Computed values

* W3N in P6322: r2SCAN (remark: without LO-TO splitting) top optical phonon 622 cm⁻¹
* ZnHfF6 in Fm-3m: PET-MAD-S 1.6 (machine-learned potential) (remark: without LO-TO splitting) top optical phonon 659 cm⁻¹
* ZrTa2C in Cmmm: vdW-DF-cx (remark: without LO-TO splitting) top optical phonon 752 cm⁻¹
* HfNi2Si2 in I4/mmm, cell parameters taken from TiNi2Si2: HISS (remark: without LO-TO splitting) top optical phonon 552 cm⁻¹
* tetradymite (Bi2Te2S) in R-3m: rVV10 (remark: without LO-TO splitting) top optical phonon 183 cm⁻¹
* MgCu2GeSe4 in I-42m, +3% uniaxial strain along [001], other dimensions held: r2SCAN (remark: without LO-TO splitting) top optical phonon 285 cm⁻¹
* Li2NbSbO6 in R-3: r2SCAN (remark: without LO-TO splitting) top optical phonon 847 cm⁻¹
* CaO4Br2 in Ccce: r2SCAN+D3(BJ) (remark: without LO-TO splitting) top optical phonon 753 cm⁻¹
* MgGeN2 in R3m: HSE06 (remark: without LO-TO splitting) top optical phonon 851 cm⁻¹
* VP4 in C2/c, -2.4% equibiaxial strain in (100), other strain components zero: PBEsol (remark: without LO-TO splitting) top optical phonon 530 cm⁻¹
* BaCaZr2O6 in Imm2: r2SCAN (remark: without LO-TO splitting) top optical phonon 783 cm⁻¹
* RbSbF6 in Fm-3m: PBEsol (remark: without LO-TO splitting) top optical phonon 639 cm⁻¹
* cubic CdS in F-43m, shear strain of +6.75% between the [001] and [110] directions: r2SCAN (remark: without LO-TO splitting) top optical phonon 228 cm⁻¹ [experiment: CdS (F-43m): highest zone-centre phonon = 246 cm⁻¹ (film, 4.1 nm, 100 K, in situ resonant Raman)]
* Cu2Sb-type MnGeAl: MACE-MPA-0 (machine-learned potential) (remark: without LO-TO splitting) top optical phonon 225 cm⁻¹
* α-cristobalite SiO2 in P41212, +1% biaxial strain in the (110) plane: PBEsol (remark: without LO-TO splitting) top optical phonon 1183 cm⁻¹ [experiment: unstrained SiO2 (P41212): highest zone-centre phonon = 1196 cm⁻¹ (powder, infrared spectroscopy)]
* FePdPt2 in P4/mmm, uniaxial [110] strain of -0.75%: r2SCAN (remark: without LO-TO splitting) top optical phonon 215 cm⁻¹